DFT results

* ferroelectric sodium nitrite, +2% uniaxial strain along [010]: HSE06@PBE calculated min. direct gap 4.578 eV; vs experiment: unstrained NaNO2 (Imm2): optical gap = 3.14 eV (293.15 K, optical absorption edge)
* 4H-silicon carbide, +1.6% uniaxial strain along [1-100]: PBEsol calculated min. direct gap 3.180 eV; vs experiment: unstrained SiC (cubic, F-43m): smallest direct gap = 6.0 eV (300 K)
* stishovite (silica), +3% uniaxial strain along [110]: PBE calculated min. direct gap 5.000 eV; vs experiment: unstrained SiO2 (P42/mnm): optical gap = 8.75 eV (single crystal, 290 K, optical absorption threshold)
* Cd2SeSO8 in Pm: PBEsol+D3 calculated min. direct gap 2.282 eV